First-principles data

According to PET-OMat-S (machine-learned potential), HfTi3Ge2 in #42 has a cell volume per atom of 17 Å³ per atom.
At the TPSS level, ZnCdS2 in #115 shows a cell volume per atom of 23 Å³ per atom.
At the PBEsol+D3 level, NaNO2 in Imm2 (at 5 GPa) shows a cell volume per atom of 11 Å³ per atom. In the lab, NaNO2 (Imm2) at ambient pressure shows a volume of 13.92 Å³/atom (diffraction).
At the MACE-MPA-0 (machine-learned potential) level, NaTaN2 in #166 shows a cell volume per atom of 12 Å³ per atom.
According to HSE06 hybrid DFT, C49 ZrSi2 (+3% [100] uniaxial strain) has a cell volume per atom of 17 Å³ per atom. As measured, unstrained ZrSi2 (Cmcm) has a volume of 16.79 Å³/atom (diffraction).
According to MACE-MPA-0 (machine-learned potential), K2NiF4-type Rb2MgF4 (+1% [100] uniaxial strain) has a cell volume per atom of 17 Å³ per atom.
At the PET-OMAD-S (machine-learned potential) level, TiNbAl2 in #123 shows a cell volume per atom of 16 Å³ per atom.
At the DFT-LDA level, Hf3TiPd2 in #99 (under biaxial strain of -2.4% in the (001) plane) shows a cell volume per atom of 17 Å³ per atom.
According to SG4, Cu9Sn2Rh in Immm has a cell volume per atom of 13 Å³ per atom.
At the DFT-LDA level, PdAuZn in #107 shows a cell volume per atom of 15 Å³ per atom.
At the r2SCAN meta-GGA level, Ba2NiSi3 in #25 shows a cell volume per atom of 25 Å³ per atom.
According to MS0, Ag2In2SeS3 in Pm has a cell volume per atom of 26 Å³ per atom.
According to r2SCAN meta-GGA, Ba2SrCaC4O12 in #6 has a cell volume per atom of 14 Å³ per atom.
According to r2SCAN meta-GGA, Nb2N in P42/mnm has a cell volume per atom of 14 Å³ per atom.
At the r2SCAN meta-GGA level, Nb2W3Cr4 in P-3m1 shows a cell volume per atom of 14 Å³ per atom.
At the PET-OMat-S (machine-learned potential) level, Y3ScCu4 in #123 shows a cell volume per atom of 20 Å³ per atom.
According to MS0, spinel TiS2 has a cell volume per atom of 20 Å³ per atom. Experiment gives TiS2 (C2/m) a volume of 39.12 Å³/atom (diffraction).
At the PET-MAD-S 1.6 (machine-learned potential) level, LiGaSi in #194 shows a cell volume per atom of 19 Å³ per atom. Experiment gives LiGaSi (F-43m) a volume of 18.83 Å³/atom (diffraction).
At the PET-OMat-S (machine-learned potential) level, L10 IrMn shows a cell volume per atom of 13 Å³ per atom. When it is measured, the volume is 13.53 Å³/atom (diffraction).
According to r2SCAN meta-GGA, Cu2InCoSe4 in #121 has a cell volume per atom of 22 Å³ per atom.
According to MACE-MPA-0 (machine-learned potential), Ti2MnIr2CuGa2 in #115 has a cell volume per atom of 14 Å³ per atom.
According to r2SCAN meta-GGA, Mg3V2O8 in #64 (under biaxial strain of +0.5% in the (100) plane) has a cell volume per atom of 11 Å³ per atom.
At the SevenNet-l3i5 (machine-learned potential) level, TiCo2Pt in #123 (under biaxial strain of -0.75% in the (001) plane) shows a cell volume per atom of 13 Å³ per atom.
According to r²SCAN+rVV10, CaYSeS in #160 has a cell volume per atom of 23 Å³ per atom.
According to BEEF-vdW, FeCu5Pt2 in #139 (remark: not the ground state) has a cell volume per atom of 13 Å³ per atom.
At the r²SCAN+SOC level, HfPtGa in #194 shows a cell volume per atom of 17 Å³ per atom.
According to GGA-PBEsol, SrMgO2 in #166 has a cell volume per atom of 13 Å³ per atom.
According to GGA-PBEsol, InGa2BAs4 in #160 has a cell volume per atom of 22 Å³ per atom.
At the PET-MAD-S 1.6+D3(BJ) (machine-learned potential) level, CdZn3Hg2S5Se in #8 shows a cell volume per atom of 23 Å³ per atom.
At the HSE06 hybrid DFT level, CdEr3N in #221 (remark: doubtful) shows a cell volume per atom of 22 Å³ per atom.
At the BEEF-vdW level, NaBiS2 in R-3m shows a cell volume per atom of 25 Å³ per atom.
According to SevenNet-l3i5 (machine-learned potential), ZrVSb in I4/mmm has a cell volume per atom of 20 Å³ per atom.